Calculations on WNiPb2O6 in Fm-3m, No. 225 with LAK yield a largest spin moment on one atom of 1.728 μB.
With SevenNet-l3i5 (machine-learned potential), we obtain for PtRuO4 in Cmmm, No. 65 a volume of 11.2 Å³ per atom.
With rSCAN, we obtain for halite (NaCl) a calculated smallest direct gap of 5.904 eV. In the lab, it shows a band gap of 8.5 eV (NaCl structure, approximate value).
Calculations on Al2GaAs3 in P3m1, No. 156 (-1.6% uniaxial strain along [1-100]) with DFT (LDA) yield a hole mass (harmonic mean over directions) of 0.172 m_e, an energy relative to the unstrained cell of 2.025 meV/atom and a uniaxial stress, positive in tension of -1.796 GPa.
With PBE+D3(BJ), we obtain for V2SSe3 in P3m1, No. 156 an energy of formation of -0.77 eV per atom.
Calculations on 3R-TaS2 in R3m with DFT-r2SCAN yield a density of states at the Fermi level of 0.762 states/eV per atom and a mean Fermi velocity of 2.810 10⁵ m/s.
Calculations on Mg5Zn2O7 in C2/m (+3% biaxial strain in the (100) plane) with TPSS yield a hole mass (harmonic mean over directions) of 1.429 m_e.
With DFT-PBEsol, we obtain for β-Sn3N4 an energy of formation of 0.20 eV per atom.
Calculations on SnPbTe2 in Pmma, No. 51 (-1% biaxial strain in the (001) plane) with DFT-r2SCAN yield a longest distance from Sn to its first shell of neighbours of 3.215 Å and a strain normal to the (001) plane of 1.196 %.
Calculations on CuAu-ordered GaInSb2 in P-4m2, No. 115 (-2.4% uniaxial strain along [100]) with MACE-MPA-0 (machine-learned potential) yield an energy relative to the unstrained cell of 3.522 meV/atom and a uniaxial stress, positive in tension of -1.427 GPa.
Calculations on Fe3N4 in Fd-3m, No. 227 with AM05 yield a density of states within about 0.4 eV of the Fermi level of 0.728 states/eV per atom, a spin polarisation near the Fermi level of -25.53 % and a largest spin moment on one atom of 1.329 μB.
Calculations on Al6NbTa in C2/m, No. 12 with MACE-MPA-0 (machine-learned potential) yield a bulk modulus of 161 GPa.
With DFT-r2SCAN, we obtain for LaLuSc2O6 in P-3m1 (-0.5% biaxial strain in the (0001) plane) a volume of 14.1 Å³ per atom.
With MEAM (force field), we obtain for α-Ti (-2.4% biaxial strain in the (10-10) plane) an energy relative to the unstrained cell of 12.16 meV/atom and a mean in-plane stress, positive in tension of -4.730 GPa.
Calculations on Pb2STe in P4/mmm, No. 123 with SCAN (remark: doubtful: it includes the strain energy of another functional's geometry) yield an energy of formation of -0.40 eV per atom.
Calculations on In2TeS in R-3m, No. 166 with RPBE (remark: doubtful: it includes the strain energy of another functional's geometry) yield an energy of formation of -0.23 eV per atom.
Calculations on Ti2CSi in R-3m, No. 166 with PET-MAD-S 1.6 (machine-learned potential) (remark: without LO-TO splitting) yield a top optical phonon of 621 cm⁻¹.
Calculations on zinc-blende InP in F-43m (+3.6% shear strain between [110] and [001]) with PBE+D3(BJ) (remark: without LO-TO splitting) yield a top optical phonon of 302 cm⁻¹. Measurements on unstrained InP (zincblende, F-43m) find a highest zone-centre phonon of 308.2 cm⁻¹ (4.2 K, quoted from earlier work).
With DFT-PBE, we obtain for Fe2Ni in Fm-3m, No. 225 a net moment of 2.15 μB per atom.
With rev-vdW-DF2, we obtain for Ga2InN3 in P63/mcm, No. 193 a volume of 17.2 Å³ per atom.
With GLLB-SC, we obtain for PbSi2C3 in P63mc, No. 186 a calculated smallest direct gap of 1.559 eV.
With DFT-r2SCAN, we obtain for NbTa2HfO8 in Imm2, No. 44 a density of states within about 0.4 eV of the Fermi level of 0.286 states/eV per atom.
Calculations on MoSi2-type Al2Os (+1.6% biaxial strain in the (001) plane) with DFT-PBE (remark: without LO-TO splitting) yield a top optical phonon of 451 cm⁻¹.
Calculations on GaGeSiO6 in P2, No. 3 with MACE-MPA-0 (machine-learned potential) (remark: without LO-TO splitting) yield a top optical phonon of 982 cm⁻¹.